Task: estimate the PBEsol+DMFT result for a neutral S monovacancy (VS) (next to 1 Fe and 3 Ni) in tetragonal FeCoNi<sub>4</sub>S<sub>8</sub> (space group I-4m2) (28-atom cell) (remark: doubtful: the result may owe much to the strain of another method's geometry).
Answer: largest local d moment surviving at long times in the paramagnet 2.500 Bohr magnetons and maximum short-time (τ = 0) d-shell moment 2.761 Bohr magnetons

Q: What does DFT-HSE06 give for a neutral Sn monovacancy (VSn) in hexagonal Zr<sub>5</sub>Sn<sub>3</sub>Si (space group P6<sub>3</sub>/mcm) (36-atom cell, from the pure elements) (remark: doubtful: it includes the strain energy of another functional's geometry)?
A: The formation energy is 4.1 eV.

Q: What does r²SCAN+rVV10 give for a neutral Sn monovacancy (VSn) in rhombohedral Pb<sub>2</sub>SnBr<sub>6</sub> (space group R-3m) (36-atom cell, from the pure elements)?
A: The formation energy is 1.6 eV.

Task: estimate the DFT-HSE06 result for a monoclinic Ca<sub>2</sub>CrNbO<sub>6</sub>(010) slab (space group P2<sub>1</sub>/c) (5.5 Å film) (remark: not the ground state).
Answer: max. atomic spin moment m<sub>s</sub> 2.397 Bohr magnetons

Task: estimate the DFT-r2SCAN result for tetragonal CaRhGa<sub>3</sub> (space group I4mm).
Answer: theoretical electronic band gap 0.0 eV

Q: What does DFT-HSE06 give for Zn-site Al (AlZn) in hexagonal Nb<sub>2</sub>CuZn<sub>3</sub> (space group P6<sub>3</sub>/mmc) (1 in 18)?
A: The energy of substitution is -1.0 eV.

Q: What does WC give for tetragonal Pt<sub>9</sub>CuIn<sub>2</sub> (space group P4/mmm)?
A: The DOS within ~0.4 eV of E<sub>F</sub> is 0.835 states/eV per atom.

Q: What does DFT-HSE06 give for a bismuth-for-aluminum substitution in L21 AlNbRu2 (1/8 substitution)?
A: The DOS within ~0.4 eV of E<sub>F</sub> is 0.473 states/eV per atom.

Task: estimate the TPSS result for a neutral Pa vacancy in PaP2 (space group P4/nmm) (24-atom cell).
Answer: DOS within ~0.4 eV of E<sub>F</sub> 0.586 states/eV per atom

Q: What does TM give for In-site Tl (TlIn) in rhombohedral ordered In<sub>0.25</sub>Al<sub>0.75</sub>P (space group R3m) (1 in 4) (remark: doubtful: it includes the strain energy of another functional's geometry)?
A: The energy of substitution is 1.0 eV.

Q: What does PBEsol+D3 give for a rhombohedral InAu<sub>2</sub>Sb(11-20) slab (space group R-3m) (6.3 Å film) (remark: doubtful: the cell's symmetry or starting geometry may have kept it from a lower structure)?
A: The DOS within ~0.2 eV of E<sub>F</sub> is 0.617 states/eV per atom.

Q: What does r²SCAN+D3(BJ) give for Se-site I (ISe) (site 4 of 7) in trigonal Hf<sub>3</sub>Ta<sub>2</sub>S<sub>3</sub>Se<sub>7</sub> (space group P3m1) (1 in 21)?
A: The cell length a is 3.610 Å, the lattice parameter c is 30.86 Å, the average distance from the dopant site to its 3 nearest neighbors is 2.931 Å and the atomic volume change ΔΩ/Ω<sub>0</sub> is 0.872 %.

Task: estimate the DFT-HSE06 result for the (110) surface of NbW (space group Amm2) (7.8 Å film).
Answer: DOS within ~0.2 eV of E<sub>F</sub> 0.681 states/eV per atom

Q: What does SevenNet-l3i5 (machine-learned potential) give for LiInSi2O6 (space group C2/c)?
A: The mean atomic volume is 12 Å^3/atom.
Experiment gives it a volume of 11.19 Å³/atom (diffraction).

Q: What does vdW-DF2 give for Cu-site Pd (PdCu) (site 2 of 2) in orthorhombic La<sub>2</sub>Cu<sub>3</sub>Ga (space group Fmmm) (5.56% Pd)?
A: The DOS within ~0.4 eV of E<sub>F</sub> is 0.836 states/eV per atom.

Q: What does MACE-MPA-0 (machine-learned potential) give for tetragonal HfNbPd (space group P4/nmm)?
A: The bulk elastic modulus is 135 GPa.